DFT results

According to hybrid DFT (HSE06), the (010) surface of CuIn2Se3Cl [Cm] (4.1 Å film) has a calculated band gap of 1.8 eV.
At the DFT-PBEsol level, a neutral Ta vacancy in Al3 Pt1 Ta2 [#166] (24 atoms/cell) shows a density of states within about 0.4 eV of the Fermi level of 0.509 states/eV per atom.
According to DD-RSH-CAM, a substitutional Cl impurity at the F site in F6 Mg1 Mn1 Tl2 [#225] (on 1 of 18 sublattice sites) has a calculated widest gap near the Fermi level of 5.356 eV, a calculated gap between filled and empty levels of 5.356 eV, a net spin moment of the cell of 15 μB and a largest spin moment on one atom of 4.572 μB.
At the DFT (r2SCAN) level, the (001) face of F6 Mo1 Na1 [#225] (4.2 Å thick film) shows an electron affinity of 5.3 eV.
According to DFT (r2SCAN), CoNi3GeSi3 [R3] has a volume of 11 Å³ per atom.
At the hybrid DFT (HSE06) level, the (10-10) face of Al3 Nb2 Ni1 [#194] (4.4 Å thick film) (remark: doubtful: it includes the strain energy of another functional's geometry) shows a surface energy of 2.3 J/m².
At the PET-MAD-S 1.6 (machine-learned potential) level, the (110) surface of Sr4Cu2Al3 [C2/m] (7.8 Å film) shows a surface energy of 0.7 J/m².
At the sX-LDA level, a slab model of the (001) surface of Ag1 Rb1 S3 (~10 Å thick, indexed on the ordered crystal's axes, outermost S replaced by Se) shows a calculated smallest direct gap of 2.054 eV.
At the SevenNet-0 (machine-learned potential) level, B1 Fe2 [#140] shows a volume of 9 Å³ per atom. When it is measured, the volume is 9.24 Å³/atom (diffraction).
According to rev-vdW-DF2, a neutral Al-on-Ru antisite in Hf2RuAl3 [R-3m] (24-atom cell, from the pure elements) (remark: doubtful: it includes the strain energy of another functional's geometry) has a formation energy of 0.7 eV.
According to rev-vdW-DF2, Rh3Ga [Pmmn] has a calculated band gap of 0.0 eV.
At the PET-OMat-S (machine-learned potential) level, the neutral Ru self-interstitial in In5 La9 Ru4 [#139] (36-atom cell, μi = μi(pure element)) shows a formation energy of 0.6 eV.
According to hybrid DFT (HSE06), a neutral Li vacancy in Cl6 Li1 Lu1 Rb2 [#225] (40-atom cell, μi = μi(pure element)) (remark: doubtful: it includes the strain energy of another functional's geometry) has a formation energy of 5.6 eV.
According to vdW-DF-C09, the (10-10) face of Ca1 Pd2 Sn1 [#194] (7.9 Å thick film) has a density of states within about 0.2 eV of the Fermi level of 0.442 states/eV per atom.
According to DFT-PBEsol, a substitutional Y impurity at the La site in Al3 Cu1 La3 Pd2 [#157] (on 1 of 9 sublattice sites) has a lattice constant a of 7.202 Å, a lattice constant c of 4.160 Å, a mean distance from the doped site to its 11 nearest neighbours of 3.132 Å and a change in volume per atom of -1.110 %.
According to HSEsol, a neutral Sr vacancy in As1 Bi1 Sr1 [#63] (30 atoms/cell) (remark: doubtful) has a density of states within about 0.4 eV of the Fermi level of 0.325 states/eV per atom.
According to DFT (LDA), the (010) face of Ba5 Ca1 [#38] (8.5 Å thick film) (remark: doubtful) has a work function of 1.1 eV.
According to DFT-PBEsol, neutral antisite Al on the In sublattice (site 2 of 2) in Al1 In3 Sb4 [#38] (32-atom cell, μi = μi(pure element)) has a formation energy of -0.1 eV.
At the DFT (LDA) level, an isolated sheet of Pt5 Se7 Te3 [#8] (1 ML) (remark: doubtful) shows an ionization energy of 5.6 eV.
According to rVV10, Pt2Ni2CuRu3 [I4mm] has a density of states within about 0.4 eV of the Fermi level of 1.438 states/eV per atom.
According to DFT (r2SCAN), a neutral Pt vacancy in Ge1 Pt2 [#139] (24-atom supercell, Ge-rich conditions) has a formation energy of 0.6 eV.
At the DFT (r2SCAN) level, a substitutional La impurity at the Ba site in Ba2 Hf2 O7 Sr1 [#139] (on 1 of 4 sublattice sites) shows a substitution energy of 0.9 eV.
According to DD-r2SCANH, Bi1 Cd2 O6 Y1 [#146] (remark: doubtful) has a calculated widest gap near the Fermi level of 3.300 eV.
According to DFT (r2SCAN), Ge substituting for In in Y6In2N [Fm-3m] (1 in 8) has a lattice constant a of 9.681 Å, a mean distance from the doped site to its 12 nearest neighbours of 3.385 Å and a change in volume per atom of -1.051 %.
According to DFT-PBEsol, the (110) surface of Ti4MoCo3 [P4/mmm] (10.7 Å film) has a calculated band gap of 0.0 eV.
According to TM, a substitutional Te impurity at the Sb site (site 5 of 5) in In7 P2 Sb5 [#1] (on 1 of 10 sublattice sites) (remark: doubtful: it includes the strain energy of another functional's geometry) has a substitution energy of 0.0 eV.
According to DFT (r2SCAN), a substitutional S impurity at the N site (site 5 of 7) in Al4 Ga2 In1 N7 [#160] (on 1 of 21 sublattice sites) has a lattice constant a of 3.187 Å, a lattice constant c of 55.89 Å, a mean distance from the doped site to its 4 nearest neighbours of 2.353 Å and a change in volume per atom of 2.784 %.
At the LDA+U level, DyCd [Pm-3m] shows a density of states within about 0.2 eV of the Fermi level of 4.799 states/eV per atom, a mean Fermi velocity of 0.860 10⁵ m/s, a spin polarisation near the Fermi level of -78.39 % and a largest spin moment on one atom of 4.656 μB.
According to DFT (r2SCAN), a substitutional Co impurity at the Fe site in Fe2 Mn2 Ni11 Pt1 [#10] (on 1 of 4 sublattice sites) has a substitution energy of 0.6 eV.
According to vdW-DF, the neutral La self-interstitial in Ge1 La1 Zr1 [#129] (24 atoms/cell) has a density of states within about 0.4 eV of the Fermi level of 0.949 states/eV per atom.
At the DFT (r2SCAN) level, a substitutional In impurity at the Ti site in B11 TiAu [#129] (on 1 of 16 sublattice sites) shows a substitution energy of 0.9 eV.
At the DFT (r2SCAN) level, a neutral Si vacancy in CrMn2Si [P4/mmm] (32-atom cell) shows a density of states within about 0.4 eV of the Fermi level of 0.762 states/eV per atom.